{"compound": "SiGa", "space_group": "I-4m2", "method": "PBE", "atomic volume [Å³/atom]": 17.4}
{"compound": "CuNiO2", "space_group": "Pmmm", "method": "PBE", "atomic volume [Å³/atom]": 9.4}
{"compound": "SnGeSi4", "space_group": "P3m1, no. 156", "system": "uniaxial strain ε = +1.5% along [1-100]", "method": "MACE-MPA-0 (machine-learned potential)", "atomic volume [Å³/atom]": 23.4}
{"compound": "Mo3Co", "space_group": "P4/mmm, no. 123", "method": "EAM (force field)", "atomic volume [Å³/atom]": 14.9}
{"compound": "HfReS2Se2", "space_group": "P3m1", "system": "+3% biaxial strain in the (0001) plane", "method": "PBE+D3(BJ)", "atomic volume [Å³/atom]": 21.6}
{"compound": "Sn2CTe6", "space_group": "C222, no. 21", "method": "PBEsol+D3(BJ)", "remark": "doubtful: it relaxed to a cell whose proportions differ from the given one's by over 8%", "atomic volume [Å³/atom]": 40.9}
{"compound": "B2 AuMg", "space_group": "Pm-3m, no. 221", "system": "uniaxial strain ε = +2.4% along [001]", "method": "PET-OMat-S (machine-learned potential)", "atomic volume [Å³/atom]": 18.1, "experimental value": "unstrained AuMg (Pm-3m): volume = 17.48 Å³/atom (diffraction)"}
{"compound": "CsBSe3", "space_group": "P21/c", "system": "-1% uniaxial strain along [010]", "method": "MACE-MPA-0+D3(BJ) (machine-learned potential)", "atomic volume [Å³/atom]": 28.2, "experimental value": "unstrained CsBSe3 (P21/c): volume = 28.56 Å³/atom (diffraction)"}